Simulation summary

DFT-r2SCAN predicts that the (10-10) Mg2TiO3 surface [P6_3/mmc, No. 194] has a workfunction of 2.77 eV.
G0W0 from r2SCAN gives Pt2BeGa2 [P-3m1, No. 164] (start: r²SCAN) a G0W0 electron lifetime at 2 eV of 16.8 fs, an electron inelastic mean free path λ at 2 eV in the G0W0 approximation of 12.6 nm, a G0W0 hole lifetime at 2 eV of 12.3 fs, an inelastic scattering length of holes at 2 eV in the G0W0 approximation of 5.5 nm and an electron inelastic mean free path λ at 5 eV in the G0W0 approximation of 2.9 nm.
r2SCAN+rVV10 gives alpha-LaS2 [P21/c] a density of 4.88 g/cm³, an E_hull (compound itself excluded from the hull) of -12 meV atom⁻¹ and a cohesive energy of 5.64 eV/atom. In experiments on LaS2 (cubic), the density is 4.9 g/cm³ (theoretical density). In experiments on LaS2 (phase not stated), the cohesive energy is 377.81 kcal/mol.
r2SCAN+rVV10 predicts that LiIrIn2 [Fm-3m] has an atomic volume of 16.8 Å³/atom. As measured, LiIrIn2 (Fm-3m) has a volume of 16.88 Å³/atom (diffraction).
DFT-r2SCAN gives Zn3N2 [Ia-3, No. 206] a total magnetic moment per atom of 0.00 Bohr magnetons per atom.
DFT-r2SCAN gives ZnBe15O16 [P3m1] an enthalpy of formation of -2.85 eV/atom.
Boltzmann equation in r2SCAN+rVV10 predicts that BiRhSe [Pbca] (temperature: 300) has a r2SCAN BTE lattice thermal conductivity at 300 K, averaged over x, y and z of 11.19 W m-1 K-1, a smallest eigenvalue of the κL tensor at 300 K (r2SCAN-BTE) of 9.18 W m-1 K-1, a r2SCAN Boltzmann-transport lattice thermal conductivity anisotropy (highest/lowest direction) at 300 K of 1.39, a mean phonon Γ/ω at 300 K (r2SCAN BTE) of 0.33 % and a relative coherence contribution to the lattice thermal conductivity at 300 K (BTE, r2SCAN) of 0.86 %.
DFT-r2SCAN gives zinc-blende ZnPo a bulk modulus of 42 GPa.
DFT-r2SCAN gives Ba2SrPd2 [R-3, No. 148] a density of 5.57 g/cm³, a cohesive energy of 3.33 eV/atom and an electronic DOS g(EF) of 0.48 per eV per atom.
PBEsol+DMFT at 600 K with no U on the anions, paramagnetic, at long wavelengths predicts that FeVO4 [C2/m] (double counting: following, bands: pbesol, kelvin: 600, wavelength: 633) has a zero-frequency electronic refractive index n(0) within DMFT of 2.51.
Boltzmann equation in the hybrid HSE06 predicts that LiBaN [Pca2_1, No. 29] (temperature: 300) has a direction-averaged lattice thermal conductivity κ_lat at 300 K from the HSE06 phonon BTE of 2.75 W m-1 K-1, a lattice contribution to the thermal conductivity at 300 K, minimized over direction (Boltzmann equation, HSE06 hybrid functional) of 1.68 W m-1 K-1, a lattice thermal conductivity anisotropy ratio κ_max/κ_min at 300 K (BTE, HSE06) of 2.85, a mode-averaged relative phonon linewidth ⟨Γ/ω⟩ (HSE06 + BTE, 300 K) of 6.10 % and a relative weight of the Wigner coherence term in κ_lat at 300 K (BTE with the HSE06 hybrid functional) of 13.00 %.
Meep, on r2SCAN predicts that Ir3Ge2Te [Pnma, No. 62] has a contrast for dense lines and spaces on the mask of 94.5 % and a best focus (BF) difference between two pitches on the photomask of 5.4 nm.